{"compound": "Sn2SiGeO8", "space_group": "No. 47", "system": "+1% uniaxial strain along [100], other dimensions held", "method": "r2SCAN+D3(BJ)", "CBM effective mass [mₑ]": 0.24}
{"compound": "B2NAs", "space_group": "No. 156", "method": "HSE", "calculated E_g (direct) [eV]": 0.274}
{"compound": "CuInSe2", "space_group": "No. 160", "method": "PBE+D2", "D(E) averaged from about 0.2 eV below to about 0.2 eV above E_F [states/eV per atom]": 0.154, "mean magnitude of the group velocity on the Fermi surface [10⁵ m/s]": 2.866}
{"compound": "CuRhAl2", "space_group": "P4/mmm", "system": "at 12 GPa", "method": "GGA-PBEsol", "cell length a [Å]": 2.906, "cell parameter along the c axis [Å]": 5.808, "mass density [g/cc]": 7.465, "average nearest-neighbour interatomic distance [Å]": 2.510, "average distance from the Cu site to its 8 nearest neighbors [Å]": 2.505}
{"compound": "NaBiTi2O6", "space_group": "No. 99", "system": "+1.5% biaxial strain in the (001) plane, other dimensions held", "method": "PW91", "remark": "doubtful: it relaxed to a cell whose proportions differ from the given one's by over 8%", "calculated E_g (direct) [eV]": 2.315, "lab value": "unstrained Bi0.5Na0.5TiO3 (rhombohedral perovskite, R3c): band gap = 3.3 eV"}
{"compound": "MgCd3Zn3O7", "space_group": "No. 8", "system": "-0.8% uniaxial strain along [001]", "method": "revPBE+D3", "remark": "doubtful", "hole effective mass m_h* harmonically averaged over directions [mₑ]": 0.384}
{"compound": "TaNbRu2", "space_group": "P4/mmm", "method": "GGA-PBE", "cell length a [Å]": 3.060, "cell parameter along the c axis [Å]": 6.862, "mass density [g/cc]": 12.30, "average nearest-neighbour interatomic distance [Å]": 2.725}
{"compound": "HfTi5N6", "space_group": "P-1", "method": "GGA-PBE", "remark": "doubtful: it relaxed to a cell whose proportions differ from the given one's by over 8%", "lowest optical phonon frequency at Γ (imaginary shown as negative) [1/cm]": 139.1}
{"compound": "MgVAsO6", "space_group": "Cm", "system": "at 1.5 GPa", "method": "GGA-PBEsol", "calculated E_g (direct) [eV]": 2.030}
{"compound": "TiSnTaS6", "space_group": "P3m1", "system": "+2% biaxial strain in the (0001) plane", "method": "r2SCAN+D3(BJ)", "calculated band-gap energy [eV]": 0.00}
{"compound": "In2B3As5", "space_group": "No. 44", "method": "PET-OMAD-S (machine-learned potential)", "remark": "without LO-TO splitting", "highest Γ-point phonon frequency [1/cm]": 587}
{"compound": "AsSbSTe2", "system": "ultrathin sheet, +0.8% biaxial strain in its plane", "method": "PET-OMat-S+D3(BJ) (machine-learned potential)", "strain energy [meV atom⁻¹]": 0.736, "average in-plane stress (tensile positive) [N/m]": 0.528}
{"compound": "CoNi3GeSi3", "space_group": "No. 6", "system": "-1.2% biaxial strain in the (001) plane", "method": "DFT-LDA", "cell length a [Å]": 5.114, "unit-cell parameter b [Å]": 3.186, "cell parameter along the c axis [Å]": 5.718, "mass density [g/cc]": 6.986, "average nearest-neighbour interatomic distance [Å]": 2.247, "shortest Si nearest-neighbour distance [Å]": 2.225}
{"compound": "La3CoNi2Hg", "space_group": "No. 63", "method": "GGA-PBE", "net magnetic moment μ [μ_B/atom]": 0.00}
{"compound": "CuMo3", "space_group": "No. 166", "method": "GGA-PBE", "volume [Å3/atom]": 15.3}
{"compound": "OsCoSb4", "space_group": "P2/m", "system": "+2% biaxial strain in the (001) plane, other dimensions held", "method": "SevenNet-l3i5 (machine-learned potential)", "strain energy [meV atom⁻¹]": 11.26, "mean in-plane stress (negative in compression) [GPa]": 4.056}
{"compound": "InGaAl2O6", "space_group": "No. 146", "system": "-2.4% biaxial strain in the (0001) plane", "method": "DFT-LDA", "CBM effective mass [mₑ]": 0.35}
{"compound": "Ga3TeSe2", "space_group": "No. 8", "method": "PBE+D3(BJ)", "cell length a [Å]": 16.29, "unit-cell parameter b [Å]": 3.888, "cell parameter along the c axis [Å]": 12.21, "mass density [g/cc]": 5.200, "average nearest-neighbour interatomic distance [Å]": 2.489, "cell angle beta (conventional cell) [degrees]": 125.2}
{"compound": "Hf3NbO8", "space_group": "No. 121", "system": "-1.5% uniaxial strain along [001], other dimensions held", "method": "GGA-PBEsol", "calculated band-gap energy [eV]": 0.00}
{"compound": "Mn3NiCu2Al6", "space_group": "No. 10", "system": "at 4.5 GPa", "method": "GGA-PBE", "D(E) averaged from about 0.4 eV below to about 0.4 eV above E_F [states/eV per atom]": 0.457, "spin polarisation near the Fermi level [%]": -20.46, "maximum local spin moment [Bohr magnetons]": 2.062}
{"compound": "Zn2STe", "space_group": "P63mc", "system": "P3m1 order with 50% unlike pairs", "method": "DFT-LDA", "total energy with respect to the P3m1 configuration with 25% unlike-atom pairs [meV atom⁻¹]": 4.371}
{"compound": "TiNbCu2", "space_group": "P4mm", "system": "on the lattice of TiMoCu2", "method": "optB88-vdW", "D(E) averaged from about 0.2 eV below to about 0.2 eV above E_F [states/eV per atom]": 0.671, "mean magnitude of the group velocity on the Fermi surface [10⁵ m/s]": 3.068}
{"compound": "Mn2STe", "space_group": "No. 6", "system": "+1.5% uniaxial strain along [100]", "method": "GGA-PBE", "net magnetic moment μ [μ_B/atom]": 0.00}
{"compound": "Cd4As2S", "space_group": "No. 156", "system": "-3% biaxial strain in the (0001) plane", "method": "MACE-MPA-0 (machine-learned potential)", "strain energy [meV atom⁻¹]": 14.23, "mean in-plane stress (negative in compression) [GPa]": -2.596}
{"compound": "Cu2CdSnO4", "space_group": "No. 164", "system": "+1.5% biaxial strain in the (0001) plane", "method": "DFT-LDA", "spin polarisation near the Fermi level [%]": -25.42, "maximum local spin moment [Bohr magnetons]": 0.146}
{"compound": "ScGeSbTe4", "space_group": "No. 160", "system": "-2% biaxial strain in the (0001) plane", "method": "r2SCAN+rVV10", "volume [Å3/atom]": 29.5}
{"compound": "ScGaAl2N4", "space_group": "No. 111", "method": "r2SCANh", "calculated E_g (direct) [eV]": 4.686}
{"compound": "Cu2InGaO4", "space_group": "No. 12", "method": "MACE-MPA-0 (machine-learned potential)", "compression modulus [GPa]": 126}
{"compound": "PtS2", "space_group": "No. 164", "system": "-0.5% uniaxial strain along [11-20]", "method": "PBE+D3(BJ)", "strain energy [meV atom⁻¹]": 0.225, "longitudinal stress in uniaxial tension (+) or compression (−) [GPa]": -0.862}
{"compound": "Sn3S4Se2", "system": "sheet, +1.5% biaxial strain in its plane", "method": "GGA-PBEsol", "remark": "doubtful", "CBM effective mass [mₑ]": 0.35}
{"compound": "Co4N", "space_group": "Pm-3m", "system": "no spin", "method": "GGA-PBE", "D(E) averaged from about 0.4 eV below to about 0.4 eV above E_F [states/eV per atom]": 2.212}
{"compound": "zinc-blende AlSb", "system": "-1.5% biaxial strain in the (110) plane", "method": "GGA-PBE", "remark": "doubtful", "CBM effective mass [mₑ]": 0.38, "lab value": "unstrained AlSb (zincblende, F-43m): electron mass = 0.39 m_e"}